When Ca2Ge3La3 [P63/mcm] is calculated with r2SCAN+rVV10, from the Fermi surface, the average plasma frequency is 1.24 eV.
When Sc2ReIn [Fm-3m] is calculated with r2SCAN+rVV10, the V/N is 18.9 Å3/atom.
When Rb2(IO3)(NO3) [Cm] is calculated with HSE, the calculated minimum direct energy gap is 4.06 eV.
We ran HSE06+D3 on Br2Hg [I-42d] and found that its V/N is 32.0 Å3/atom. In experiments on Br2Hg (Cmc21), the volume is 32.73 Å³/atom (diffraction).
When H6HfNaRu [I-4] is calculated with r²SCAN, the theoretical density is 6.85 g/cc, the decomposition energy ΔEd (compound minus competing phases) is 61 meV atom⁻¹, the cohesive energy per atom is 3.38 eV atom⁻¹ and the DOS at the Fermi level is 0.35 per eV per atom.
When Cl4CuSc [Cmcm] is calculated with HSE, the calculated minimum direct energy gap is 2.74 eV.
When SbSc2Te [P63/mmc] is calculated with r2SCAN+rVV10, the V/N is 25.2 Å3/atom.
When C4N4RuSr3 [P-1] is calculated with r2SCAN+rVV10, the V/N is 17.1 Å3/atom.
When O3Rb2Th [C2/m] is calculated with a calculation of effective masses (r2SCAN on HSE06's structure, without spin-orbit coupling), the average effective mass of holes with the r²SCAN functional is 4.53 m0, the m*_DOS,e is 0.50 m0, the electron effective mass in the lightest direction is 0.48 m0, the heaviest principal electron mass is 0.53 m0, the CB to CB+1 separation ΔE at the CBM k-point is 1.54 eV and the hole DOS mass is 10.39 m0.
When AlO4Sb [I-4] is calculated with r2SCAN+rVV10, the V/N is 18.4 Å3/atom.
We ran r²SCAN on H6KRhSr [F-43m] and found that its r2SCAN electronic dielectric constant is 3.43.
When O3Rh2 [Pbca] is calculated with HSE, the calculated minimum direct energy gap is 2.41 eV. When it is measured, the band gap is 1.2 eV (III).
We ran r²SCAN on PRuW [Pnma] and found that its RMS Fermi velocity vF,rms is 2.81 10⁵ m/s.
When HSr [P4/nmm] is calculated with vdW-DF3-opt2, the V/N is 25.9 Å3/atom.
We ran HSE on Ca3Mg3O12Te2 [R3] and found that its calculated energy gap is 4.77 eV.
When NOP [Cc] is calculated with HSE, the V/N is 12.8 Å3/atom.
When Se3Y2 [Pnma] is calculated with r2SCAN+rVV10, the formation energy per atom is -2.19 eV atom⁻¹.
We ran HSE06, intrinsic part, bands filled at 300 K on CuLi2Pt2Zn [P-6m2] and found that its spin Hall conductivity (HSE06) is 111 ħ/e S/cm and its SHC for spin along the spin-current direction (HSE06) is 182 ħ/e S/cm.
We ran r²SCAN on Cl2Mo3Na4O10 [Fmm2] and found that its V/N is 15.1 Å3/atom.
We ran r2SCAN+rVV10 on BiBr6NaRb2 [Fm-3m] and found that its V/N is 35.8 Å3/atom.
When LuAu4Al4 [P4/mmm] is calculated with GGA-PBE, the magnetic moment is 0.00 μ_B/atom.
When Li4ReRhSi2 [R3m] is calculated with r²SCAN, the formation energy per atom is -0.37 eV atom⁻¹.
We ran HSE on CaGaN3Si [Cc] and found that its V/N is 12.0 Å3/atom.
We ran HSE on F6Hg2Sn [C2/m] and found that its calculated minimum direct energy gap is 3.81 eV.
When NbSSbSe [P3m1] is calculated with DFT-LDA, the V/N is 21.1 Å3/atom.
When MoO6Sc2 [P-31m] is calculated with HSE, the calculated energy gap is 2.97 eV.
We ran r2SCAN+rVV10 on LiAlI4 [Pc] (remark: without LO-TO splitting) and found that its highest-frequency Γ mode without LO–TO splitting is 346 1/cm.
We ran HSE06, on the structure from r2SCAN, of the electrons alone, at long wavelengths on BO3Tl3 [P63/m] and found that its HSE06-calculated refractive-index anisotropy Δn is 0.039 and its refractive index from the HSE06 hybrid functional is 2.277.
When Ag2InS2Cl [Cmc21] is calculated with r2SCAN+rVV10, the formation energy per atom is -0.57 eV atom⁻¹.
When BiO4Pa [I41/amd] is calculated with r2SCAN with spin-orbit coupling, the VBM spin splitting (r2SCAN) is 0.000 meV, the valence-band-edge Rashba constant calculated with r²SCAN is 0.00 eV Å, the conduction-band-edge spin splitting calculated with r²SCAN is 0.000 meV, the Rashba coupling strength αR at the bottom of the conduction band in r2SCAN is 0.00 eV Å and the valley splitting at the valence band maximum (r2SCAN) is 0.000 meV.
When LiO3Te [R3] is calculated with r²SCAN, the formation energy per atom is -1.40 eV atom⁻¹.
When RhScTe [F-43m] is calculated with r2SCAN+rVV10, the hole effective mass in the heaviest direction is 0.31 m0, the energy separation between the highest and second-highest valence bands at the VBM k-point is 0.00 eV, the smallest vertical gap to the next band up among states near the conduction band edge is 0.50 eV, the minimum splitting between the top two valence bands near the VBM is 0.00 eV and the complexity factor Nv*K* for electrons is 12.1.